Calculated properties

CuLaMgP2 [P3m1, #156] (-2.4% biaxial strain in the (11-20) plane, other dimensions held) was studied in DFT-r2SCAN, where its low-frequency dielectric constant equals 19.

Within DFT-r2SCAN, Ga4SiGe3O14 [R-3m, #166] is found to have a highest Γ-point phonon frequency of the simulation cell of 995.5 cm⁻¹.

When HCoO2 (P63/mmc) is measured, the volume is 7.77 Å³/atom (diffraction). Within rVV10, HCoO2 [P21, #4] (remark: doubtful: it relaxed to a cell whose proportions differ from the given one's by over 8%) is found to have a volume per atom of 8 Å^3/atom.

ZnSr3 [P4/mmm, #123] was studied in DFT-PBEsol, where its ρ(300 K) equals 27 micro-ohm cm.

Within DFT-PBEsol, Mg9InSn2 [P4/mmm] is found to have a formation energy per atom of -0.1 eV/atom.

In experiments on BaGeF6 (R-3m), the volume is 13.63 Å³/atom (diffraction). BaGeF6 [Fm-3m] was studied in revTPSS, where its volume per atom equals 21 Å^3/atom.

ZnAgCaSi2 [I-4m2, #119] (-1.5% biaxial strain in the (001) plane) was studied in HSEsol, where its theoretical bandgap energy equals 0.0 eV.

CdSnS2 [C2/m] (+2.4% biaxial strain in the (001) plane) was studied in M06-HF, where its theoretical bandgap energy equals 3.8 eV.

Within DFT-r2SCAN, IrB2 [P63/mmc] is found to have a theoretical bandgap energy of 0.0 eV.

Within DFT-HSE06, Hf3Pb [Cmcm] (remark: without LO-TO splitting) is found to have a highest optical phonon frequency at Γ of 144 cm⁻¹.

SrCaAu2Zn [Imm2] was studied in DFT-PBEsol, where its volume per atom equals 24 Å^3/atom.

Al3P2Sb [Cm, #8] was studied in DFT-HSE06, where its theoretical bandgap energy equals 1.2 eV.

Within MACE-MPA-0 (machine-learned potential), KO2Cl [C2/c, #15] is found to have a minimum optical phonon frequency ω_min at the Γ point (imaginary modes negative) of 47.53 cm⁻¹.

Within BEEF-vdW, Hf3TiC4 [I4/mmm] is found to have a volume per atom of 12 Å^3/atom.

Within DFT-HSE06, HfK2Cl2I4 [C2/m, #12] (+2.4% uniaxial strain along [001]) is found to have a theoretical smallest direct gap of 3.066 eV.

Ni4CoMn [Pmm2, #25] was studied in DFT-PBEsol, where its theoretical bandgap energy equals 0.0 eV.

Within DFT-PBEsol, Bi3Ga2AlRb3H3 [R3, #146] is found to have a B_0 of 23 GPa.

Ti4Si3GeS4 [I-42m, #121] was studied in OFR2, where its formation energy per atom equals -1.0 eV/atom.

Within WC, KGaSi [P63/mmc] is found to have a formation energy per atom of -0.2 eV/atom.

Within rev-vdW-DF2, InZnAg2 [Fmmm, #69] is found to have a D(E) averaged from about 0.4 eV below to about 0.4 eV above E_F of 0.294 states/eV per atom.

AgNa2RbO2 [Pnnm, #58] was studied in DFT-r2SCAN, where its minimum optical phonon frequency ω_min at the Γ point (imaginary modes negative) equals 42.23 cm⁻¹.

Within rVV10, TaS2 [R-3m, #166] (+6.75% shear strain between [11-20] and [1-100]) is found to have a D(E) averaged from about 0.2 eV below to about 0.2 eV above E_F of 0.534 states/eV per atom, an average Fermi velocity of 5.098 10⁵ m/s, an E_strain of 16.43 meV per atom and a shear component of the stress tensor of 3.901 GPa.

HfCoZn [Cmcm] (-0.75% uniaxial strain along [100]) was studied in DFT-HSE06, where its minimum optical phonon frequency ω_min at the Γ point (imaginary modes negative) equals 118.8 cm⁻¹.

Within DFT-HSE06, GaInNa2Se4 [I-4, #82] (at 1.5 GPa) is found to have a relative volume change of -5.573 %.

MnK2Cl5Br [I4mm, #107] was studied in r²SCAN+rVV10, where its formation energy per atom equals -1.8 eV/atom.

SnNiF6 [R-3, #148] (at 5 GPa) was studied in HSEsol (remark: without LO-TO splitting), where its highest optical phonon frequency at Γ equals 648 cm⁻¹.

Within DFT-r2SCAN, AlTaW4 [Cmmm] is found to have a D(E) averaged from about 0.2 eV below to about 0.2 eV above E_F of 0.766 states/eV per atom.

Within DFT-r2SCAN, Al2ZnAgCa [Imm2, #44] is found to have a ρ(300 K) of 12 micro-ohm cm.

Zn2InZr [P4/mmm, #123] was studied in optB88-vdW, where its D(E) averaged from about 0.2 eV below to about 0.2 eV above E_F equals 0.368 states/eV per atom.

Within DFT-r2SCAN, W2TiC2 [Immm, #71] is found to have a D(E) averaged from about 0.2 eV below to about 0.2 eV above E_F of 0.400 states/eV per atom, a free-carrier plasma energy averaged over all directions of 4.812 eV and a (ρλ)_avg over directions of 11.56 10⁻¹⁶ Ω m².

Within DFT-PBEsol, Bi2ScSbS6 [P1, #1] is found to have a volume per atom of 25 Å^3/atom.

wurtz-stannite CdCu2SiSe4 (+2.25% shear strain between [100] and [001]) was studied in SCAN0, where its theoretical smallest direct gap equals 2.441 eV.